Simulation summary

HSE06 predicts that a nanosheet of SnGeS3 in P21/c (2-layer slab) has a CBM depth below vacuum of 3.63 eV. TPSS predicts that ZrAs2 in Pnma has a N(E) within ~0.4 eV of EF of 0.184 states/eV per atom. PBE predicts that the (010) face of ordered PdGe0.5Si0.5 in Pmc21 (d_slab = 12.6 Å) (remark: doubtful) has a N(E) within ~0.2 eV of EF of 0.388 states/eV per atom. PBE gives YGa2 in P6/mmm a N(E) within ~0.4 eV of EF of 0.439 states/eV per atom. PBE predicts that Cs2SnI6 in Fm-3m has a heat of formation of -1.07 eV/atom. PBEsol predicts that a neutral missing Si atom (next to 1 Co, 3 Ni and 6 Si) in TiCoNiSi6 in P3m1 (36-atom cell, chemical potentials of the pure elements) has an energy of formation of 2.06 eV. PBE+D3(BJ) gives a nanosheet of NbMo2S3Se3 in Cm (1-layer) a cleavage energy Ecl of 0.61 J/m². PBE gives the (100) face of ordered W0.5Mo0.5Si2 in C2/m (d_slab = 3.9 Å) a mean distance to the closest neighbouring atom of 2.513 angstrom, a distance between the top and bottom atomic planes of the slab of 2.473 angstrom and a separation of the closest pair of atoms of 2.473 angstrom. r²SCAN gives the (110) face of Zr2CN in P4/mmm (d_slab = 4.6 Å) a N(E) within ~0.2 eV of EF of 0.338 states/eV per atom. LDA gives N substituting for O in Ag5Pb2O6 in P-31m (16.7% N) (remark: doubtful) a N(E) within ~0.4 eV of EF of 0.135 states/eV per atom. LAK predicts that a nanosheet of monoclinic InSe in C2/m (1-layer) has an IP of 5.67 eV. rVV10 predicts that AlB3N4 in P-6m2 (remark: doubtful) has a lattice constant c of 13.36 angstrom. r²SCAN gives the (111) face of antifluorite Na2S in Fm-3m (d_slab = 7.5 Å) an IP of 4.17 eV. PBEsol predicts that Ga on the Si site (site 1 of 7) in ordered Sn0.125Si0.875 in Cm (7.14% Ga substitution) (remark: doubtful) has a mean distance between the dopant and its 4 nearest neighbours of 2.457 angstrom. Experiment gives CdTe (zincblende, F-43m) a formation enthalpy of -100 kJ/mol. MACE-MPA-0 (machine-learned potential) gives rock-salt CdTe in Fm-3m a heat of formation of -0.31 eV/atom. PW91 predicts that a neutral missing C atom (next to 3 Al and 3 Hf) in Al4Hf2C5 in R-3m (cell size N_atoms = 33) has a N(E) within ~0.4 eV of EF of 0.136 states/eV per atom. Measurements on the (10-10) surface of ZnO (P63mc) find an electron affinity of 4.6 eV ((10-10) face). r²SCAN predicts that the (10-10) face of ZnO (d_slab = 8.4 Å) has a CBM depth below vacuum of 4.51 eV. HSE03 gives W on the Ta site in Ta2O5 in Cmmm (25% W substitution) (remark: doubtful) a net spin magnetic moment per cell of 0.333 Bohr magnetons and a largest single-site spin moment (m_max) of 0.213 Bohr magnetons. PBEsol predicts that the (010) face of HfSnO4 in Cmmm (d_slab = 13.6 Å) has an IP of 7.37 eV. PBEsol predicts that a neutral interstitial Ar atom in löllingite (FeAs2) (in the iron-rich limit, using a cell of 24 atoms) has an energy of formation of 8.47 eV. PBE gives the (110) face of Fe2PtNi in Pmmm (d_slab = 6.3 Å) a N(E) within ~0.2 eV of EF of 0.815 states/eV per atom, a spin polarization ratio near the Fermi energy of -69.98 % and a largest single-site spin moment (m_max) of 2.926 Bohr magnetons. LDA predicts that the (11-20) face of Cd3S2Se in P-3m1 (d_slab = 3.9 Å) (remark: doubtful: it includes the strain energy of another functional's geometry) has a surface energy of 0.57 J/m². r²SCAN gives a neutral missing Zr atom (site 2 of 2) in ordered Hf0.2Zr0.8N in C2/m (cell size N_atoms = 30) a N(E) within ~0.4 eV of EF of 0.264 states/eV per atom. MACE-MPA-0 (machine-learned potential) predicts that a neutral interstitial O atom in ordered Zr0.5Ti0.5N in P-6m2 (36-atom cell, chemical potentials of the pure elements) has an energy of formation of 0.12 eV.